Calculated properties

Formula & System & Method & V/N [Å^3/atom] & experiment \\
\hline
alpha-As$_2$Te$_3$ & -2% biaxial strain in the (001) plane & rVV10 & 29.7 & unstrained As2Te3 (C2/m): volume = 28.35 Å³/atom (300 K, diffraction) \\